Computed values

When Cu substituting for Ni (site 2 of 3) in Ni6Sb (P4/mmm) (1 in 24) is calculated with PBEsol+DMFT, the largest long-lived d-shell local moment in the paramagnetic state is 0.324 μB and the maximum instantaneous local moment of a d shell is 1.034 μB.
We ran MS-B86bl on Si(Al) in LaNiAl (P2_1/c, #14) (1 in every 8 substituted) and found that its density of states N(E) averaged over approximately EF ± 0.4 eV is 0.591 states/eV per atom.
We ran SOGGA11 on Zr5AgIn4 (P4/mmm, #123) and found that its density of states N(E) averaged over approximately EF ± 0.4 eV is 0.677 states/eV per atom.
When CdC4N2H4Cl2 (C2/m) is calculated with HSE06, the volume per atom is 14 Å³ per atom. When it is measured, the volume is 12.78 Å³/atom (295 K, diffraction).
We ran HSE06 on AgInTe2 (Pna2_1, #33) and found that its computed largest Eg near the Fermi energy is 1.035 eV and its computed energy of the lowest unoccupied state relative to the highest occupied state is 1.035 eV. In the lab, AgInTe2 (I-42d) shows a band gap of 0.93 eV.
When HfIrSb (P-42m, #111) is calculated with HSE06, the formation enthalpy is -0.9 eV atom⁻¹.
We ran HSE06 on CsRb2MgBr5(100) surface (Immm, #71) (t_film = 5.2 Å) and found that its ionization potential is 6.2 eV.
We ran HSE06 on BaRa3F8 (Pm-3m, #221) and found that its Voigt–Reuss–Hill shear modulus is 23.27 GPa, its VRH Young's modulus is 60.99 GPa, its mixing energy relative to RaF2 and BaF2 in the Fm-3m structure is 2.281 meV atom⁻¹, its ν (Hill average) is 0.310, its isotropic aggregate VP is 3.675 km/s and its polycrystalline shear wave velocity is 1.927 km/s.
When Va(Pt)⁰ in a sheet of Ge2PtS2Te2 (35 atoms/cell) is calculated with PBEsol, the computed largest Eg near the Fermi energy is 0.419 eV and the computed energy of the lowest unoccupied state relative to the highest occupied state is 0.419 eV.
When S(As) (site 4 of 4) in In6AlP3As4 (Cm, #8) (1 in every 12 substituted) is calculated with PET-MAD-S 1.6 (machine-learned potential), the substitution energy is -1.4 eV.
We ran PBEsol on a (10-10) film of ScZr2N3 (about 11 Å thick ({211} on the underlying cubic axes), with P for the outermost N) and found that its work function is 4.2 eV.
When ScInMnSe3(110) surface (Cmcm, #63) (t_film = 3.7 Å) is calculated with r²SCAN (remark: not the ground state), the electron affinity χ is 4.0 eV.
We ran HSE06 on a manganese-on-yttrium substitution in Y3ScO6 (R-3, No. 148) (Mn doping level: 16.7%) and found that its lattice parameter along the a axis is 9.265 Å, its c is 10.77 Å, its mean distance between the dopant and its 6 nearest neighbours is 2.158 Å and its atomic volume change ΔΩ/Ω0 is -4.085 %.
When Cd8La2LiZn (Pmm2, #25) is calculated with r²SCAN, the density of states N(E) averaged over approximately EF ± 0.4 eV is 0.475 states/eV per atom.
When Sc3Ru2Ir (P4/mmm, #123) is calculated with PET-OMAD-S (machine-learned potential) (remark: without LO-TO splitting), the highest optical phonon frequency at Γ is 305 cm-1.
We ran LDA on a neutral Pb vacancy (site 2 of 4) in Pb4Cd2Se3Te3 (Cm) (36-atom cell, from the pure elements) (remark: doubtful: it includes the strain energy of another functional's geometry) and found that its ΔEf is 1.6 eV.
We ran r²SCAN on Sc4RhInGa2(10-10) surface (R-3m, #166) (t_film = 5.5 Å) and found that its density of states N(E) averaged over approximately EF ± 0.2 eV is 0.673 states/eV per atom.
We ran r2SCAN0 on MgV3O4F4 (Pm, #6) and found that its highest spin moment of any atom is 1.858 μB.
When ScZrGe4 (Amm2, #38) is calculated with r²SCAN, the lattice parameter along the a axis is 3.770 Å, the b is 3.825 Å, the c is 15.24 Å, the volumetric mass density is 6.450 g/cm3, the mean nearest-neighbour distance is 2.672 Å and the minimum nearest-neighbour distance is 2.542 Å.
We ran PBEsol on V8In (C2/m) and found that its volume per atom is 14 Å³ per atom.
When InSb5Te9 (P3m1, #156) is calculated with B3LYP (remark: doubtful), the computed largest Eg near the Fermi energy is 0.616 eV and the computed energy of the lowest unoccupied state relative to the highest occupied state is 0.616 eV.
We ran PBEsol on Pb3CdS2Te2 (Pm, #6) and found that its K0 is 48 GPa.
When Rb2CdSnCl6 (R-3, #148) is calculated with LDA (remark: doubtful: it includes the strain energy of another functional's geometry), the formation enthalpy is -1.6 eV atom⁻¹.
When a sheet of Bi2SSe2 is calculated with HISS, the computed largest Eg near the Fermi energy is 1.773 eV and the computed energy of the lowest unoccupied state relative to the highest occupied state is 1.773 eV.